Calculated properties

When wurtzite gallium phosphide [No. 186] (+1.5% biaxial strain in the (10-10) plane) is calculated with DFT (PBEsol), the average volume per atom is 20.5 Å³/atom. Measurements on unstrained GaP (F-43m) find a volume of 20.24 Å³/atom (diffraction). We ran rVV10 on Sr2ZnI6 [C2/m] and found that its conduction-band effective mass is 0.46 m0. When BaZn₂Pb₃S₆ [No. 12] is calculated with DFT (r2SCAN), the calculated minimum direct band gap is 1.204 eV. When Li₂Al₂Se₃Te [No. 5] is calculated with DFT (r2SCAN), the heat of formation is -1.15 eV atom⁻¹. We ran MACE-MPA-0 (machine-learned potential) on La₄O [No. 221] and found that its bulk modulus B0 is 47 GPa. We ran DFT (PBEsol) on KHBr₂ [No. 15] and found that its θD^el is 117.2 K. We ran DFT (PBEsol) on AgBr (silver bromide) [No. 136] (remark: doubtful) and found that its average ε∞ is 4.617 and its static refractive index n(0) averaged over directions is 2.149. In the lab, AgBr (Fm-3m) shows an electronic permittivity of 4.68 (low temperature) and a refractive index of 2.253 (at 589.3 nm). We ran hybrid DFT (HSE06) on Ca4YScSe6 [C2/m] and found that its density of states within about 0.4 eV of the Fermi energy is 0.306 states/eV per atom. When K2Tl3InCl6 [C2] (on the lattice of K2Tl3InBr6) is calculated with DFT (PBEsol), the lowest optical phonon frequency at Γ (imaginary shown as negative) is -41.91 cm^-1, the average ε∞ is 3.531 and the static refractive index n(0) averaged over directions is 1.879. When Ba2LuNbO6 [Fm-3m] is calculated with rSCAN, the heat of formation is -3.40 eV atom⁻¹. We ran optB88-vdW on Fe₂NiGa inverse Heusler alloy and found that its heat of formation is -0.16 eV atom⁻¹. When TaNb₂WO₆ [No. 146] is calculated with PET-MAD-S 1.6 (machine-learned potential), the average volume per atom is 11.4 Å³/atom. When Cd₄S₃Te [No. 31] is calculated with HISS, the calculated bandgap energy is 2.35 eV. When Sr₄S₃Se [No. 221] is calculated with PET-MAD-S 1.6+D3(BJ) (machine-learned potential), the shear modulus (VRH average) is 35.20 GPa, the Hill Young's modulus EH is 86.23 GPa, the C11 is 121.9 GPa, the C12 is 17.43 GPa, the C44 is 26.90 GPa and the Hill-averaged Poisson ratio is 0.225. We ran PBE0 on stannite copper cadmium tin sulfide and found that its average volume per atom is 21.5 Å³/atom. When BaIr [No. 166] (at 6 GPa) is calculated with DFT (r2SCAN) (remark: doubtful), the density of states within about 0.2 eV of the Fermi energy is 0.707 states/eV per atom.